When low cristobalite (silicon dioxide) is calculated with PET-OMAD-S (machine-learned potential), the G_VRH is 37.50 GPa, the modulus of elasticity (Hill average) is 54.48 GPa, the elastic constant C11 is 49.05 GPa, the elastic constant C12 is 2.77 GPa, the elastic constant C13 is -8.82 GPa and the elastic constant C33 is 39.86 GPa. Experiment gives SiO2 (P41212) a shear modulus of 39.1 GPa (Hill average of Brillouin-scattering elastic constants), a Young's modulus of 65 GPa (low cristobalite, 296 K), a C11 of 59.4 GPa (Brillouin scattering), a C12 of 3.8 GPa (single crystal, Brillouin scattering), a C13 of -4.4 GPa (single crystal, Brillouin scattering) and a C33 of 42.4 GPa (Brillouin scattering).
When MgCu₂SiS₂TeSe (#1) is calculated with PET-OMAD-S (machine-learned potential), the G_VRH is 23.77 GPa, the modulus of elasticity (Hill average) is 63.80 GPa, the largest normal-mode wavenumber at the simulation cell's Brillouin-zone center is 467.7 cm⁻¹, the formation energy referenced to the C2 phases of MgCu₂SiS₂Se₂ and MgCu₂SiS₂Te₂ is 5.592 meV/atom, the Poisson's ratio (Voigt–Reuss–Hill average) is 0.342 and the polycrystalline longitudinal elastic wave velocity v_l is 4.719 km s⁻¹.
We ran SevenNet-0 (machine-learned potential) on HfPdZn₂ (#123) and found that its G_VRH is 42.02 GPa, its modulus of elasticity (Hill average) is 114.9 GPa, its elastic constant C11 is 188.2 GPa, its elastic constant C12 is 141.0 GPa, its elastic constant C13 is 114.4 GPa and its elastic constant C33 is 187.3 GPa.
We ran PET-MAD-S 1.6 (machine-learned potential) on Li₆BiSb (#59) (m/n superlattice, m = 2, n = 2) and found that its G_VRH is 23.68 GPa, its modulus of elasticity (Hill average) is 56.33 GPa, its Poisson's ratio (Voigt–Reuss–Hill average) is 0.189, its polycrystalline longitudinal elastic wave velocity v_l is 3.800 km s⁻¹, its transverse wave speed c_T in a polycrystalline solid is 2.353 km s⁻¹ and its Debye temperature derived from elastic moduli is 294.4 K.
We ran Stillinger-Weber (force field) on ordered HgS₀.₂₅Se₀.₂₅Te₀.₅ (#121) and found that its G_VRH is 16.59 GPa, its modulus of elasticity (Hill average) is 44.73 GPa, its elastic constant C11 is 65.14 GPa, its elastic constant C12 is 39.33 GPa, its elastic constant C13 is 41.51 GPa and its elastic constant C33 is 66.61 GPa.
When ordered Rb₀.₅Na₀.₅MgP (#99) is calculated with PET-MAD-S 1.6 (machine-learned potential), the G_VRH is 18.41 GPa, the modulus of elasticity (Hill average) is 44.26 GPa, the elastic constant C11 is 80.05 GPa, the elastic constant C12 is 3.01 GPa, the elastic constant C13 is 13.95 GPa and the elastic constant C33 is 25.51 GPa.
When Lu₂SnSe (#166) is calculated with PET-OMat-S (machine-learned potential), the G_VRH is 22.66 GPa, the modulus of elasticity (Hill average) is 60.70 GPa, the elastic constant C11 is 80.88 GPa, the elastic constant C12 is 50.43 GPa, the elastic constant C13 is 51.72 GPa and the elastic constant C33 is 102.3 GPa.
When ordered Mg₂In₀.₅Ga₀.₅AsN₄ (#6) is calculated with MACE-MPA-0 (machine-learned potential), the G_VRH is 62.85 GPa, the modulus of elasticity (Hill average) is 162.1 GPa, the Poisson's ratio (Voigt–Reuss–Hill average) is 0.290, the polycrystalline longitudinal elastic wave velocity v_l is 6.918 km s⁻¹, the transverse wave speed c_T in a polycrystalline solid is 3.764 km s⁻¹ and the Debye temperature derived from elastic moduli is 535.5 K.
When Cs₃SO₄F (#215) is calculated with DFT (PBEsol), the G_VRH is 12.02 GPa, the modulus of elasticity (Hill average) is 31.37 GPa, the elastic constant C11 is 42.66 GPa, the elastic constant C12 is 18.83 GPa and the elastic constant C44 is 12.09 GPa.
We ran PET-OMAD-S (machine-learned potential) on ZrZnIn (#194) (remark: doubtful: the cell is unstable against strain in DFT) and found that its G_VRH is 13.14 GPa, its modulus of elasticity (Hill average) is 37.65 GPa, its elastic constant C11 is 120.9 GPa, its elastic constant C12 is 119.5 GPa, its elastic constant C13 is 42.30 GPa and its elastic constant C33 is 188.2 GPa.
When Li₂TlAsBr₆ (#148) is calculated with PET-OMat-S (machine-learned potential), the G_VRH is 7.04 GPa, the modulus of elasticity (Hill average) is 18.03 GPa, the elastic constant C11 is 29.75 GPa, the elastic constant C12 is 9.68 GPa, the elastic constant C13 is 7.01 GPa and the elastic constant C33 is 19.48 GPa.
We ran r2SCAN meta-GGA on digallium tritelluride (#44) and found that its G_VRH is 17.05 GPa, its modulus of elasticity (Hill average) is 41.94 GPa, its Poisson's ratio (Voigt–Reuss–Hill average) is 0.230, its polycrystalline longitudinal elastic wave velocity v_l is 3.005 km s⁻¹ and its transverse wave speed c_T in a polycrystalline solid is 1.780 km s⁻¹.
When ordered Rb₀.₅K₀.₅LiSe (#99) is calculated with MACE-MPA-0 (machine-learned potential), the G_VRH is 14.28 GPa, the modulus of elasticity (Hill average) is 35.12 GPa, the elastic constant C11 is 49.56 GPa, the elastic constant C12 is 8.39 GPa, the elastic constant C13 is 13.31 GPa and the elastic constant C33 is 29.29 GPa.
When AgCuZnGeS₄ (#82) is calculated with PET-MAD-S 1.6 (machine-learned potential), the G_VRH is 24.08 GPa, the modulus of elasticity (Hill average) is 64.77 GPa, the elastic constant C11 is 87.31 GPa, the elastic constant C12 is 60.18 GPa, the elastic constant C13 is 59.25 GPa and the elastic constant C33 is 93.60 GPa.
We ran SevenNet-l3i5 (machine-learned potential) on Hf₂Ti₂CN₃ (#156) and found that its G_VRH is 118.4 GPa, its modulus of elasticity (Hill average) is 305.1 GPa, its elastic constant C11 is 423.6 GPa, its elastic constant C12 is 163.8 GPa, its elastic constant C13 is 125.6 GPa and its elastic constant C33 is 480.4 GPa.
When BaSrCaB₂O₆ (#8) is calculated with DFT (PBEsol), the G_VRH is 39.08 GPa, the modulus of elasticity (Hill average) is 102.5 GPa, the largest normal-mode wavenumber at the simulation cell's Brillouin-zone center is 1240 cm⁻¹, the formation energy referenced to the C2/m phases of Ba₂CaB₂O₆ and Sr₂CaB₂O₆ is 8.515 meV/atom, the Poisson's ratio (Voigt–Reuss–Hill average) is 0.311 and the polycrystalline longitudinal elastic wave velocity v_l is 5.662 km s⁻¹.
When ordered Ca₂NCl₀.₅I₀.₅ (#166) is calculated with SevenNet-l3i5 (machine-learned potential), the G_VRH is 28.72 GPa, the modulus of elasticity (Hill average) is 73.50 GPa, the elastic constant C11 is 101.0 GPa, the elastic constant C12 is 40.51 GPa, the elastic constant C13 is 28.25 GPa and the elastic constant C33 is 104.1 GPa.
We ran PET-MAD-S 1.6 (machine-learned potential) on ordered Ta₀.₅Nb₀.₅Al₂ (#216) and found that its G_VRH is 105.2 GPa, its modulus of elasticity (Hill average) is 256.3 GPa, its elastic constant C11 is 293.5 GPa, its elastic constant C12 is 80.72 GPa, its elastic constant C44 is 104.4 GPa and its Poisson's ratio (Voigt–Reuss–Hill average) is 0.218.
When ordered Al₀.₅In₀.₂₅Ga₀.₂₅As₀.₂₅Sb₀.₇₅ (#38) is calculated with DFT-LDA, the G_VRH is 29.49 GPa, the modulus of elasticity (Hill average) is 75.05 GPa, the Poisson's ratio (Voigt–Reuss–Hill average) is 0.273, the Vickers hardness (empirical model) is 4.453 GPa, the polycrystalline longitudinal elastic wave velocity v_l is 4.333 km s⁻¹ and the transverse wave speed c_T in a polycrystalline solid is 2.423 km s⁻¹.
We ran PET-OMAD-S (machine-learned potential) on SrLuAgS₃ (#63) and found that its G_VRH is 20.38 GPa, its modulus of elasticity (Hill average) is 54.16 GPa, its largest normal-mode wavenumber at the simulation cell's Brillouin-zone center is 290.5 cm⁻¹, its Poisson's ratio (Voigt–Reuss–Hill average) is 0.329, its polycrystalline longitudinal elastic wave velocity v_l is 3.656 km s⁻¹ and its transverse wave speed c_T in a polycrystalline solid is 1.846 km s⁻¹.
When AuAlI₄ (#82) is calculated with PET-OMAD-S+D3(BJ) (machine-learned potential), the G_VRH is 9.56 GPa, the modulus of elasticity (Hill average) is 24.29 GPa, the elastic constant C11 is 25.21 GPa, the elastic constant C12 is 12.10 GPa, the elastic constant C13 is 14.66 GPa and the elastic constant C33 is 26.33 GPa.
When Li2MgCdAs2 (P-4m2) is calculated with PET-MAD-S 1.6+D3(BJ) (machine-learned potential), the G_VRH is 39.04 GPa, the modulus of elasticity (Hill average) is 94.34 GPa, the elastic constant C11 is 107.9 GPa, the elastic constant C12 is 23.43 GPa, the elastic constant C13 is 30.30 GPa and the elastic constant C33 is 101.3 GPa.
When Ca₂LaS₃ (#164) is calculated with PET-OMat-S (machine-learned potential), the G_VRH is 39.43 GPa, the modulus of elasticity (Hill average) is 97.60 GPa, the elastic constant C11 is 111.5 GPa, the elastic constant C12 is 32.39 GPa, the elastic constant C13 is 42.18 GPa and the elastic constant C33 is 101.5 GPa.
We ran SevenNet-l3i5 (machine-learned potential) on ordered CuGaSe₀.₅S₀.₅Te (#5) and found that its G_VRH is 21.18 GPa, its modulus of elasticity (Hill average) is 56.51 GPa, its largest normal-mode wavenumber at the simulation cell's Brillouin-zone center is 282.4 cm⁻¹, its formation energy referenced to the I212121 phases of CuGaSTe and CuGaSeTe is -2.566 meV/atom, its Poisson's ratio (Voigt–Reuss–Hill average) is 0.334 and its polycrystalline longitudinal elastic wave velocity v_l is 3.972 km s⁻¹.
When ZrHf₂B₆ (#191) is calculated with PET-OMat-S (machine-learned potential), the G_VRH is 232.9 GPa, the modulus of elasticity (Hill average) is 525.9 GPa, the elastic constant C11 is 561.6 GPa, the elastic constant C12 is 36.44 GPa, the elastic constant C13 is 127.3 GPa and the elastic constant C33 is 423.1 GPa.
We ran PET-OMat-S (machine-learned potential) on Ag2ZnSiTe4 (I-4) and found that its G_VRH is 15.83 GPa, its modulus of elasticity (Hill average) is 42.10 GPa, its elastic constant C11 is 56.60 GPa, its elastic constant C12 is 35.14 GPa, its elastic constant C13 is 34.60 GPa and its elastic constant C33 is 50.28 GPa.
We ran rVV10 on ordered ScSi₀.₅Ge₀.₅Se₃ (#146) and found that its G_VRH is 18.55 GPa, its modulus of elasticity (Hill average) is 46.82 GPa, its largest normal-mode wavenumber at the simulation cell's Brillouin-zone center is 427.8 cm⁻¹, its formation energy referenced to the R3̄ phases of ScSiSe₃ and ScGeSe₃ is 1.072 meV/atom and its Poisson's ratio (Voigt–Reuss–Hill average) is 0.262.
We ran PET-MAD-S 1.6 (machine-learned potential) on In₂Ga₃AlP₆ (#115) and found that its G_VRH is 42.37 GPa, its modulus of elasticity (Hill average) is 106.8 GPa, its elastic constant C11 is 138.7 GPa, its elastic constant C12 is 27.45 GPa, its elastic constant C13 is 55.69 GPa and its elastic constant C33 is 114.5 GPa.
We ran PET-OMat-S+D3(BJ) (machine-learned potential) on AgSnP (R3m) and found that its G_VRH is 12.35 GPa, its modulus of elasticity (Hill average) is 34.03 GPa, its elastic constant C11 is 62.95 GPa, its elastic constant C12 is 20.50 GPa, its elastic constant C13 is 27.74 GPa and its elastic constant C33 is 193.3 GPa.
When Sc₄As₃S (#65) is calculated with MACE-MPA-0 (machine-learned potential), the G_VRH is 59.87 GPa, the modulus of elasticity (Hill average) is 144.9 GPa, the Poisson's ratio (Voigt–Reuss–Hill average) is 0.210, the polycrystalline longitudinal elastic wave velocity v_l is 5.996 km s⁻¹, the transverse wave speed c_T in a polycrystalline solid is 3.632 km s⁻¹ and the Debye temperature derived from elastic moduli is 440.5 K.
When Ag₂HgSiTe₂Se₂ (#7) is calculated with r2SCAN meta-GGA, the G_VRH is 10.47 GPa, the modulus of elasticity (Hill average) is 28.88 GPa, the largest normal-mode wavenumber at the simulation cell's Brillouin-zone center is 413.5 cm⁻¹, the formation energy referenced to the Pmn21 phases of Ag₂HgSiTe₄ and Ag₂HgSiSe₄ is 4.086 meV/atom, the Poisson's ratio (Voigt–Reuss–Hill average) is 0.379 and the polycrystalline longitudinal elastic wave velocity v_l is 2.931 km s⁻¹.
We ran PET-OMAD-S (machine-learned potential) on Ti2Pt2SnSi (P-4m2) and found that its G_VRH is 64.75 GPa, its modulus of elasticity (Hill average) is 170.7 GPa, its elastic constant C11 is 251.3 GPa, its elastic constant C12 is 97.13 GPa, its elastic constant C13 is 122.8 GPa and its elastic constant C33 is 221.4 GPa.